formula  space group  system  theory  remark  result  lab value
tetragonal MgNbPt2  P4/mmm  (110) slab, 8.1 Å film  optB88-vdW  -  near-Fermi-level density of states (DOS, window half-width ≈ 0.2 eV) 0.751 states/eV per atom  -
rhombohedral InSnBr3  R3c  (11-20) slab, 4.0 Å film  HSE06  -  theoretical band gap 3.65 eV  -
trigonal RuI3  P-31m  neutral vacancy on the I sublattice (V_I), 24-atom cell  HSE06+D3(BJ)  -  near-Fermi-level density of states (DOS, window half-width ≈ 0.4 eV) 0.167 states/eV per atom; degree of spin polarisation around EF -81.80 %; total spin moment ms of the cell 5 μB; maximum local spin moment 0.801 μB  -
monoclinic TiVW4N6  Pm  N-site S (S_N) (site 4 of 6), 1 in 12  r2SCAN  -  ΔE_sub 2.74 eV  -
orthorhombic MnFe14Ga  Cmmm  neutral vacancy on the Fe sublattice (V_Fe) (site 3 of 6), 32-atom cell  mBEEF  -  near-Fermi-level density of states (DOS, window half-width ≈ 0.4 eV) 0.868 states/eV per atom; degree of spin polarisation around EF -56.93 %; total spin moment ms of the cell 77.59 μB; maximum local spin moment 3.529 μB  -
Ni2B  Pnma  -  HSE12  -  theoretical band gap 0.00 eV  Ni2B (I4/mcm): band gap 0 eV (metallic, no gap)
tetragonal Fe3CoPt4  P4/mmm  (110) slab, 7.6 Å film  WC  -  near-Fermi-level density of states (DOS, window half-width ≈ 0.2 eV) 1.138 states/eV per atom; degree of spin polarisation around EF -60.39 %; maximum local spin moment 3.248 μB  -
petedunnite (CaZnSi2O6)  -  Si-site In (In_Si), 1 in 8  HSE06  -  theoretical max. energy gap near EF 3.364 eV; theoretical electronic gap between occupied and empty levels 1.939 eV; total spin moment ms of the cell 1 μB; maximum local spin moment 0.812 μB  -
A15 Ta3Au  Pm-3n  -  WC  -  near-Fermi-level density of states (DOS, window half-width ≈ 0.4 eV) 1.109 states/eV per atom  -
tetragonal Pt5Ag  P4/mmm  neutral vacancy on the Pt sublattice (V_Pt) (site 1 of 3), 24-atom cell, Pt-rich  MS0  doubtful: it includes the strain energy of another functional's geometry  defect formation enthalpy ΔHf 0.67 eV  -
BaHfS3  R-3c  (10-10) surface, 8.1 Å film  vdW-DF-C09  -  conduction band minimum below the vacuum level 4.01 eV  -
rhombohedral Ti3AlC  R-3m  C-site Se (Se_C), 1 in 7  HSE06  doubtful: it includes the strain energy of another functional's geometry  ΔE_sub 3.27 eV  -
TaNb3W2C3  P3m1  -  LDA  -  near-Fermi-level density of states (DOS, window half-width ≈ 0.4 eV) 0.399 states/eV per atom  -
Sr2Pt3AuGa4  C222  Al substituting for Ga (site 2 of 3), 1 in 12  PBEsol  -  near-Fermi-level density of states (DOS, window half-width ≈ 0.4 eV) 0.503 states/eV per atom  -
monoclinic MgSnFeF6  C2  (100) slab, 10.5 Å film  r2SCAN+rVV10  doubtful: it includes the strain energy of another functional's geometry  specific surface energy 0.50 J m-2  -
orthorhombic TiVRu4Ni2  Cmmm  -  WC  -  near-Fermi-level density of states (DOS, window half-width ≈ 0.4 eV) 0.910 states/eV per atom  -
BaPtPdAl2  Cmme  (110) surface, 4.5 Å film  HSE06  doubtful: it includes the strain energy of another functional's geometry  specific surface energy 0.76 J m-2  -
orthorhombic inverse perovskite Sr3SiO  -  Si-site Ge (Ge_Si), 1 in 8  CAM-B3LYP  -  theoretical max. energy gap near EF 3.558 eV; theoretical electronic gap between occupied and empty levels 3.558 eV  Sr3SiO (Pnma): optical gap 0.84 eV (from a Tauc plot for a direct gap, at room temperature, by diffuse reflectance, on a pressed powder)
cubic Pd7Al  Fm-3m  neutral vacancy on the Pd sublattice (V_Pd) (next to 12 Pd), 32-atom cell  r2SCAN  -  average outward breathing displacement of the defect's nearest neighbours -0.042 angstrom; maximum atomic displacement in the host lattice 0.042 angstrom  -
monoclinic Si2CGe  Cm  -  SOGGA  -  near-Fermi-level density of states (DOS, window half-width ≈ 0.4 eV) 0.172 states/eV per atom  -
MgSO4  Pmn21  neutral O vacancy (site 3 of 3), 24-atom cell, from the pure elements  r2SCAN+D3(BJ)-ATM  -  defect formation enthalpy ΔHf 3.67 eV  -
Zr2Ti2N3  C2/m  (001) surface, 15.3 Å film  PBEsol  -  specific surface energy 2.21 J m-2  -
NiCdF6  R-3  Ag substituting for Cd, 1 in 4  vdW-DF2  -  total spin moment ms of the cell 1.001 μB; maximum local spin moment 0.526 μB  -
monoclinic Ag7CuAu  Cm  -  r2SCAN+SOC  -  cell volume per atom 16.7 Å^3/atom  -
M-type GdTaO4  -  (010) slab, 11.0 Å film  PBEsol  -  maximum local spin moment 6.867 μB  -
monoclinic MgAu8Al2  C2/m  -  SCAN+rVV10  doubtful: it includes the strain energy of another functional's geometry  ΔHf -0.44 eV/atom  -
orthorhombic Co5Ir7  Cmmm  -  PBEsol  -  magnetic moment 0.44 μB/atom  -
Mg4Pt2InAl  P-6m2  -  PBEsol  -  near-Fermi-level density of states (DOS, window half-width ≈ 0.4 eV) 0.296 states/eV per atom  -
rhombohedral KGdS2  R-3m  neutral vacancy on the Gd sublattice (V_Gd), 28-atom cell  PBEsol  -  total spin moment ms of the cell 39 μB; maximum local spin moment 6.763 μB  -
TiCuB  Cmcm  -  r2SCAN  -  near-Fermi-level density of states (DOS, window half-width ≈ 0.4 eV) 0.301 states/eV per atom  -
monoclinic SiS2  P21/c  Si-site Zn (Zn_Si), 1 in 12  HSE06+D3(BJ)  doubtful: it includes the strain energy of another functional's geometry  ΔE_sub 3.69 eV  -
tetragonal CaSc2Pd2  P4/mbm  -  WC  -  near-Fermi-level density of states (DOS, window half-width ≈ 0.4 eV) 0.853 states/eV per atom  -